Simulation summary

ordered Ge₀.₂₅Si₀.₇₅O₂ in Immm, at 6 GPa / MACE-MPA-0 (machine-learned potential) / lowest optical phonon at the zone centre (negative if imaginary) 209.8 cm⁻¹
CaH₂O₂, two-dimensional crystal / HSE06@PBE / ionization potential 6.4 eV
NiF₂ in R3̄m, at 3 GPa / rev-vdW-DF2 / largest spin moment on one atom 1.662 μB [experiment: NiF2 (tetragonal, P42/mnm) at ambient pressure: ordered moment 2 μB (for Ni, 23 K)]
Sn₂Mg₅O₇ in C2/m / DFT-PBE (remark: doubtful) / hole mass (harmonic mean over directions) 1.316 m_e
ordered MoS₀.₅Se₁.₅ in P3m1, -1% biaxial strain in the (0001) plane / rSCAN / electron effective mass 0.57 m_e
WTi₂Ge₆ in C222, -3% biaxial strain in the (001) plane / DFT-PBEsol / volume 14 Å³/atom
In₄CdMgO₈ in F4̄3m / MACE-MPA-0 (machine-learned potential) / volume 14 Å³/atom
sederholmite (NiSe), -2% biaxial strain in the (0001) plane / PET-OMat-S (machine-learned potential) / volume 15 Å³/atom [experiment: unstrained NiSe (P63/mmc): volume 15.51 Å³/atom (diffraction)]
Ca₂Mg₄AsBi₃ in P3m1 / DFT-r2SCAN (remark: doubtful) / electron effective mass 0.11 m_e
Fe in Im3̄m, started as bcc / DFT-PBE / density of states within about 0.2 eV of the Fermi level 0.915 states/eV per atom / mean Fermi velocity 4.397 10⁵ m/s / spin polarisation near the Fermi level 40.40 % / largest spin moment on one atom 2.050 μB [experiment: ordered moment 2.22 μB (bcc, for Fe, polarised neutron diffraction)]
PbSi₂C₂Sn in Imm2 / DFT-PBE / formation energy 0.2 eV/atom
3R-TaS₂ in R3m / DFT-r2SCAN / theoretical band gap 0.0 eV
BiLiSeTe in Pmn2₁, +2% uniaxial strain along [001] / PBE0@PBE / theoretical smallest direct gap 2.114 eV
HfTeF2 in P4/mmm, -2% biaxial strain in the (001) plane / B3LYP / theoretical smallest direct gap 0.848 eV
NiPdCoFe₃ in Cm, -1.2% uniaxial strain along [001] / EAM (force field) / energy relative to the unstrained cell 0.589 meV/atom / uniaxial stress, positive in tension -1.328 GPa
2H-SnS₂ / GW (G0W0@PBE) / theoretical smallest direct gap 2.500 eV [experiment: smallest direct gap 2.88 eV (optical measurement)]
Ni₂CoMnB₄ in Pm / DFT-PBE / magnetic moment 0.1 μB/atom
ordered NbAs₀.₅P₀.₅ in Imm2, -0.8% biaxial strain in the (001) plane / DFT-PBEsol / density of states within about 0.2 eV of the Fermi level 0.178 states/eV per atom / energy relative to the unstrained cell 2.430 meV/atom / mean in-plane stress, positive in tension -2.843 GPa
Mg3ZnO4 in Pm-3m, at 15 GPa / GW (G0W0@PBE) / theoretical smallest direct gap 6.390 eV
OsNa₂O₄ in P6̄2m / GLLB-SC / theoretical smallest direct gap 1.217 eV
Zn₃SSeTe in P3m1 / DFT-r2SCAN / theoretical smallest direct gap 0.912 eV
HfZrO4 in C2/m / SCAN / theoretical smallest direct gap 4.888 eV
ordered CoGe₀.₄Si₀.₆ in P4/mmm, at 4 GPa / DFT-PBEsol / lattice constant a 2.733 Å / lattice constant c 14.52 Å / density 8.028 g/cm³ / mean distance to the nearest neighbour 2.384 Å / shortest distance from Co to its first shell of neighbours 2.331 Å / longest distance from Co to its first shell of neighbours 2.733 Å
K₂Mg₂SbBi in P4mm / DFT-PBE / electron effective mass 0.10 m_e